Task: estimate the PW91 result for WGeSi [I4mm, #107].
Answer: calculated band gap 0.00 eV

Q: What does hybrid DFT (HSE06) give for luzonite-type AlGa$_{3}$As$_{4}$?
A: The calculated band gap is 1.70 eV.
When Ga0.75Al0.25As (alloy, F-43m) is measured, the band gap is 1.81 eV (film, 300 K, direct, reflectivity).

Q: What does rev-vdW-DF2 give for a sheet of rhombohedral diantimony triselenide (thickness of 2 layers)?
A: The calculated band gap is 0.26 eV.
When bulk Sb2Se3 (phase not stated) is measured, the band gap is 1.2 eV (direct, approximate).

Q: What does DFT (PBE) give for the α-ThSi2-type lanthanum disilicide(100) surface (10.7 Å thick film)?
A: The calculated band gap is 0.00 eV.
In experiments on bulk LaSi2 (I41/amd), the band gap is 0 eV (a metal, no gap).